According to DFT-r2SCAN, LiF (space group Fm-3m) (at 1.5 GPa) has a cell volume per atom of 7.7 Å^3/atom. Experimentally, LiF (Fm-3m) at ambient pressure has a volume of 8.17 Å³/atom (diffraction).
According to DFT-PBEsol, C2 Ti1 W1 (space group P6̄m2) has a cell volume per atom of 10.4 Å^3/atom.
At the DFT (LDA) level, halite (sodium chloride) (+1.5% equibiaxial strain in (001)) shows a cell volume per atom of 21.1 Å^3/atom. In experiments on unstrained NaCl (Fm-3m), the volume is 21.99 Å³/atom (293 K, diffraction).
At the DFT-PBEsol level, rock-salt lanthanum monosulfide (space group Fm3̄m) (P = 1.5 GPa) shows a cell volume per atom of 24.1 Å^3/atom. When LaS (Fm-3m) at ambient pressure is measured, the volume is 24.24 Å³/atom (diffraction).
At the DFT-r2SCAN level, GaBPSb (space group P3m1) (+1.5% biaxial strain in the (0001) plane) shows a cell volume per atom of 19.8 Å^3/atom.
At the PET-OMAD-S (machine-learned potential) level, Ca3 Mg1 S4 (space group Pm3̄m) shows a cell volume per atom of 21.2 Å^3/atom.
At the DFT-PBEsol level, Ga1 In1 N2 (space group R3̄m) (+2% strain applied along the [0001] axis) shows a cell volume per atom of 11.1 Å^3/atom.
According to PET-MAD-S 1.6 (machine-learned potential), C2 Nb1 Si1 (space group P3m1) has a cell volume per atom of 12.3 Å^3/atom.
At the PET-OMAD-S (machine-learned potential) level, Al2 Ir1 Rh1 (space group P4/mmm) shows a cell volume per atom of 13.2 Å^3/atom.
At the DFT-PBEsol level, RhAl (rhodium aluminide) (space group R3̄m) shows a cell volume per atom of 13.1 Å^3/atom.
At the PET-OMAD-S (machine-learned potential) level, YSc3Ni4Bi4 (space group P-43m) shows a cell volume per atom of 20.1 Å^3/atom.
At the DFT-PBEsol level, MgGeN2 (space group R3m) (-1.2% biaxial strain in the (0001) plane) shows a cell volume per atom of 11.7 Å^3/atom.
At the DFT-PBEsol level, ZrSiTe (zirconium silicon telluride) (space group P4/nmm) shows a cell volume per atom of 20.8 Å^3/atom. Experimentally, it has a volume of 21.66 Å³/atom (295 K, diffraction).
According to DFT-PBE, NaCl-type cesium iodide has a cell volume per atom of 60.7 Å^3/atom. Experimentally, CsI (Pm-3m) has a volume of 47.62 Å³/atom (diffraction).
According to DFT-PBE, beta-strontium disilicide has a cell volume per atom of 23.0 Å^3/atom. Measurements on it find a volume of 22.63 Å³/atom (diffraction).
At the PBE+rVV10L level, B2 ScAg shows a cell volume per atom of 20.0 Å^3/atom. In experiments on ScAg (Pm-3m), the volume is 19.86 Å³/atom (diffraction).